[HSE03] monoclinic Cu3Pt2Co2 (C2/m, No. 12), +1.5% biaxial strain in the (001) plane: calculated band-gap energy = 0.0 eV
[DFT (LDA)] rhombohedral ScAsSeTe2 (R-3m, No. 166), on the lattice of ScSbSeTe2: calculated band-gap energy = 0.4 eV
[hybrid DFT (HSE06)] monoclinic BiNa2LaS4 (P2/m, No. 10), on the lattice of LaAg2BiS4: calculated band-gap energy = 2.4 eV
[PBEsol+DMFT] tetragonal FeV4Te4 (I4/m, No. 87): calculated band-gap energy = 0.0 eV
[hybrid DFT (HSE06)] orthorhombic SnCdSb2 (Pmm2, No. 25): calculated band-gap energy = 0.0 eV
[r2SCAN+D4] orthorhombic Ga2O3 (Pnma, No. 62): calculated band-gap energy = 2.1 eV [expt.: Ga2O3 (phase not stated): band gap = 4.8 eV (native surface oxide on Ga)]
[DFT (PBEsol)] SrV10O15 (Cmce), +3% uniaxial strain along [010], other dimensions held: calculated band-gap energy = 0.0 eV
[MS-PBEl] tetragonal TiMnLaSi2 (I-4m2, No. 119), on the lattice of LaMnTiGe2 (remark: doubtful): calculated band-gap energy = 0.0 eV
[TASK] orthorhombic AlZn2CuTe4 (Ama2, No. 40): calculated band-gap energy = 1.8 eV
[DD-r2SCANH] rhombohedral YLaO3 (R-3, No. 148), at 6 GPa: calculated band-gap energy = 6.4 eV
[HSE12s] rhombohedral Ir3Ru3V2 (R-3m, No. 166), +1.8% shear strain between [0001] and [11-20]: calculated band-gap energy = 0.0 eV
[DFT (PBEsol)] tetragonal Hg2Pb6TeSSe6 (I4mm, No. 107): calculated band-gap energy = 0.0 eV
[optB88-vdW] cubic CH4 (I-43m, No. 217), at 1 GPa: calculated band-gap energy = 8.2 eV
[hybrid DFT (HSE06)] monoclinic Ge2TiSe2Te2 (C2/m, No. 12) (remark: doubtful: the cell's symmetry or starting geometry may have kept it from a lower structure): calculated band-gap energy = 0.0 eV
[AM05] Sn3Si2 (R3m), +1.6% uniaxial strain along [11-20], other dimensions held: calculated band-gap energy = 0.0 eV
[PBEsol+D3] Li4SnSiS6 (P1), +1.5% uniaxial strain along [100]: calculated band-gap energy = 2.3 eV
[DFT (r2SCAN)] InGaS3 (P61), at 3 GPa: calculated band-gap energy = 2.8 eV [expt.: InGaS3 (P61) at ambient pressure: band gap = 2.73 eV (imaging spectroscopic ellipsometry)]
[evGW0@r2SCAN] rhombohedral Al3GaSc3P7 (R3m, No. 160): calculated band-gap energy = 2.4 eV
[hybrid DFT (HSE06)] cubic BiIn (Fm-3m, No. 225): calculated band-gap energy = 0.0 eV
[DFT (r2SCAN)] monoclinic Ti2HfInN4 (P2/m, No. 10), +6.75% shear strain between [001] and [010]: calculated band-gap energy = 0.0 eV
[hybrid DFT (HSE06)] mawsonite SnFe2Cu6S8, +1.5% biaxial strain in the (001) plane (remark: not the ground state): calculated band-gap energy = 0.0 eV
[DSH] tetragonal CaSb2O4 (I4/mmm, No. 139), on the lattice of CaIn2O4: calculated band-gap energy = 2.6 eV
[AM05] BaZnSi (P63/mmc), +2.4% biaxial strain in the (10-10) plane: calculated band-gap energy = 0.0 eV
[DFT (PBEsol)] trigonal VSrAsO6 (P312, No. 149): calculated band-gap energy = 1.6 eV